{"formula": "P₄Si₃", "sg": "P6₃/m", "case": "at 2 GPa", "xc": "HSE06+D3(BJ)", "calculated smallest direct gap [eV]": 0.614}
{"formula": "A-type scandium oxide", "xc": "r2SCAN", "remark": "without LO-TO splitting", "highest zone-center phonon frequency [cm⁻¹]": 561, "experimental value": "Sc2O3 (Ia-3): highest zone-centre phonon = 669 cm⁻¹ (powder, Raman)"}
{"formula": "zinc-blende aluminum phosphide", "case": "-0.5% biaxial strain in the (110) plane", "xc": "r2SCAN", "calculated band gap [eV]": 1.84, "experimental value": "unstrained AlP (F-43m): band gap = 2.45 eV (300 K)"}
{"formula": "Fe4CoNi", "sg": "Pm", "case": "+4.5% shear strain between [100] and [010]", "xc": "PBEsol", "mean distance to the nearest neighbour [Å]": 2.396, "shortest distance from Ni to its first shell of neighbours [Å]": 2.415, "longest distance from Ni to its first shell of neighbours [Å]": 2.873}